DFT results

With rVV10, we obtain for YAl3N4 (space group P-43m) an electron band mass of 0.25 m0. With GGA-PBE, we obtain for CdSe (space group Fm-3m) (+1.2% uniaxial strain along [111]) (remark: without LO-TO splitting) a highest phonon wavenumber at q = 0 (without LO–TO splitting) of 81 1/cm. Experiment gives unstrained CdSe (wurtzite, P63mc) a zone-centre TO phonon of 166 cm⁻¹ (A1 (E parallel to c)). Calculations on hafnium tin oxide (HfSnO4) (space group Cmmm, orthorhombic) (external pressure of 2.5 GPa) with PET-OMat-S (machine-learned potential) yield a volume per atom of 12.5 A^3/atom. Calculations on BaF2 (space group P-62m) with PET-OMAD-S (machine-learned potential) yield an elastic constant C44 of 24.53 GPa. With PBE+SOC, we obtain for iridium platinum silicide (IrPt3Si4) (space group Pm, monoclinic) (remark: doubtful: it includes the strain energy of another functional's geometry) a heat of formation of -0.66 eV/atom. Calculations on In3Al2AsSb4 (space group R3m, rhombohedral) with BLYP yield a calculated band gap E_g of 0.00 eV. Calculations on cadmium vanadium nitride (CdVN2) (space group R-3m, rhombohedral) with r²SCAN yield an electronic density of states near the Fermi level (within about 0.2 eV) of 0.249 states/eV per atom, an average Fermi velocity of 2.227 10⁵ m/s, a spin polarization P close to the Fermi level of 99.73 % and a highest spin moment of any atom of 1.051 μB. Calculations on Sr2CdAlBi4 intermetallic (space group I-4m2, tetragonal) (biaxially strained by -3% in the (001) plane) with GGA-PBE yield a unit-cell parameter a of 4.655 Å, a c-axis length of 22.77 Å, a crystal density of 7.742 g/cm3, an average nearest-neighbour interatomic distance of 3.183 Å, a distance from bismuth to the closest atom in its first coordination shell of 2.990 Å and a d_max from Bi to its first coordination shell of 3.471 Å. Calculations on SnGe2Si2 (space group R3m, rhombohedral) with GGA-PBE (remark: without LO-TO splitting) yield a highest phonon wavenumber at q = 0 (without LO–TO splitting) of 370 1/cm. Calculations on InGa3O6 (space group Cm) (+1.5% biaxial strain in the (001) plane, other dimensions held) with HSE06@PBE yield a calculated E_g (direct) of 3.034 eV. In the lab, In0.5Ga1.5O3 (alloy, monoclinic beta-Ga2O3 type (dominant), C2/m) shows a band gap of 4.55 eV (film). With r²SCAN, we obtain for Si2CO6 (space group C2) a heat of formation of -2.30 eV/atom. Calculations on VSn2 intermetallic (space group P6422, hexagonal) (uniaxial [0001] strain of +1.2%) with GGA-PBE yield a net spin moment of 0.22 μB per atom.